According to GGA-PBEsol, HfO2 (Pca21) has a theoretical VBM–CBM gap of 4.27 eV. In experiments on HfO2 (amorphous), the band gap is 5.7 eV (electron energy loss spectroscopy). At the PBEsol+U level, Hf2ZrVO8 (Cmmm) (-3.6% biaxial strain in the (001) plane, other dimensions held) shows a theoretical VBM–CBM gap of 1.43 eV. According to SevenNet-0 (machine-learned potential), CePbCuO4 (I4mm) (remark: without LO-TO splitting) has a highest-frequency Γ mode without LO–TO splitting of 479 cm⁻¹. At the CHGNet 0.3.0 (machine-learned potential) level, Rb4PdPtC4 (C2/m) shows an average volume per atom of 27.0 Å³ per atom. According to PET-OMAD-S (machine-learned potential), orthorhombic palladium monosilicide (PdSi) (Pmmn, no. 59) has an average volume per atom of 13.9 Å³ per atom. Measurements on PdSi (Pnma) find a volume of 14.51 Å³/atom (diffraction). According to PET-OMAD-S (machine-learned potential), hexagonal intermetallic HgIn5 (P-6m2, no. 187) (remark: without LO-TO splitting) has a highest-frequency Γ mode without LO–TO splitting of 106 cm⁻¹. According to r²SCAN, orthorhombic indium aluminum antimonide In2AlSb3 (Imm2, no. 44) has a lowest optical phonon frequency at Γ (imaginary shown as negative) of 44.17 cm⁻¹. At the GGA-PBEsol level, tetragonal intermetallic NaYBi6 (P4/mmm, no. 123) (under uniaxial strain of +2.25% in the [001] direction) shows a lattice parameter along the a axis of 4.774 Å, a c of 10.21 Å, a crystallographic density Dx of 9.743 g/cm^3, an average nearest-neighbor distance ⟨dNN⟩ of 3.376 Å, a minimum first-shell coordination distance d_min of Na of 3.376 Å and a longest Na bond length in the first coordination shell of 3.509 Å. At the HSE06@PBE level, orthorhombic lithium bismuth molybdenum oxide LiBiMoO6 (Imma, no. 74) shows a theoretical VBM–CBM gap of 2.78 eV. At the GGA-PBEsol level, a 2D slab of zirconium diiodide (ZrI2) shows a formation enthalpy of -1.15 eV atom⁻¹. At the RPBE level, trigonal Ga3Al3P5As (P3m1, no. 156) (+1% (0001) biaxial strain, out-of-plane dimension fixed) shows an effective mass of electrons of 0.16 m_e. At the GGA-PBE level, zinc-blende GaSb (F-43m) (+2% uniaxial strain along [110]) shows an average volume per atom of 30.3 Å³ per atom.